DFT results

Within PET-OMat-S (machine-learned potential), VPtNi in Imm2, no. 44 is found to have a V/N of 13.1 A^3/atom.
Within r²SCAN, B1 LiH is found to have a V/N of 8.2 A^3/atom. In the lab, it shows a volume of 8.45 Å³/atom (diffraction).
ordered Cd0.75Zn0.25Te in Cm, no. 8 was studied in bond-order (force field), where its V/N equals 32.3 A^3/atom.
Within SevenNet-0 (machine-learned potential), ordered Ta0.5Nb0.5N in P-6m2, no. 187 is found to have a V/N of 11.0 A^3/atom.
Within MACE-MPA-0 (machine-learned potential), In3PAsSb in P3m1, no. 156 is found to have a V/N of 30.7 A^3/atom.
Within PET-OMat-S (machine-learned potential), costibite CoSbS in Pmn2_1, no. 31 is found to have a V/N of 17.2 A^3/atom. When CoSbS (Pmn21) is measured, the volume is 17.15 Å³/atom (diffraction).
Within PBE, TiW5 in Cmmm, no. 65 is found to have a V/N of 16.1 A^3/atom.
Within PET-MAD-S 1.6+D3(BJ) (machine-learned potential), Sc3Al2InN6 in Cm, no. 8 is found to have a V/N of 10.5 A^3/atom.
Within SevenNet-l3i5 (machine-learned potential), alpha-quartz GeO2 in P3_221, no. 154 is found to have a V/N of 14.4 A^3/atom. Experiment gives it a volume of 13.53 Å³/atom (diffraction).
Within PBE, CaGa3Si in I4mm is found to have a V/N of 20.7 A^3/atom.
Within r2SCAN+D3(BJ), Sn2PtS4Se2 in C2/m, no. 12 is found to have a V/N of 22.8 A^3/atom.
Within PBE, Cs2MnH3F3 in Fmm2, no. 42 is found to have a V/N of 21.1 A^3/atom.
LaCuSb2 in P4/nmm was studied in PBE, where its V/N equals 25.2 A^3/atom.
Within PET-OMat-S+D3(BJ) (machine-learned potential), epsilon-FeSi is found to have a V/N of 10.6 A^3/atom.
Within rev-vdW-DF2, ordered MoS1.5Se0.5 in C2/m, no. 12 is found to have a V/N of 18.6 A^3/atom.
Ta2O5 in Pbam, no. 55 was studied in MACE-MPA-0 (machine-learned potential), where its V/N equals 17.4 A^3/atom. As measured, Ta2O5 (Pmmm) has a volume of 12.73 Å³/atom (diffraction).
Within PBEsol, α-quartz SiO2 is found to have a V/N of 12.9 A^3/atom. Experimentally, SiO2 (P3221) has a volume of 12.57 Å³/atom (diffraction).
Within PBEsol, LaIr3B2 in P6/mmm, no. 191 is found to have a V/N of 13.7 A^3/atom. Experimentally, it has a volume of 13.82 Å³/atom (diffraction).
Li8Ge2SO7 in Pm, no. 6 was studied in PBE, where its V/N equals 10.9 A^3/atom.
BaCa2PbO in P4/mmm, no. 123 was studied in MACE-MPA-0 (machine-learned potential), where its V/N equals 27.4 A^3/atom.
ZnO in F-43m was studied in PBE+D3, where its V/N equals 12.2 A^3/atom. Measurements on ZnO (P63mc) find a volume of 11.90 Å³/atom (298 K, diffraction).
kesterite-type Cu2ZnSiSe4 was studied in PET-OMAD-S (machine-learned potential), where its V/N equals 20.7 A^3/atom.
In2CrO6 in P-31m, no. 162 was studied in PBEsol, where its V/N equals 11.2 A^3/atom.
Bi2P2Te2S in P2/m, no. 10 was studied in PBEsol, where its V/N equals 25.1 A^3/atom.
Within LDA, Mn in P4132 is found to have a V/N of 10.2 A^3/atom. As measured, Mn (I-43m) has a volume of 12.21 Å³/atom (298 K, diffraction).
2H epsilon-GaSe was studied in PET-OMat-S+D3(BJ) (machine-learned potential), where its V/N equals 24.5 A^3/atom. When GaSe (P-6m2) is measured, the volume is 24.14 Å³/atom (diffraction).
ZrTaMo2Si8 in C222, no. 21 was studied in PET-OMAD-S (machine-learned potential), where its V/N equals 14.2 A^3/atom.
Within PBE+D3(BJ), LuVAs2Cl2 in Pm, no. 6 is found to have a V/N of 22.9 A^3/atom.
YRu2Si2 in I4/mmm, no. 139 was studied in PET-OMat-S (machine-learned potential), where its V/N equals 16.7 A^3/atom.
Ti in Cmcm, no. 63 was studied in SevenNet-0 (machine-learned potential), where its V/N equals 17.4 A^3/atom. Experiment gives Ti (P63/mmc) a volume of 17.66 Å³/atom (diffraction).
Al2InGaTe4 in I222, no. 23 was studied in AM05, where its V/N equals 28.4 A^3/atom.
Within PET-OMat-S (machine-learned potential), Mg4In8Sb3As in Cm, no. 8 is found to have a V/N of 27.0 A^3/atom.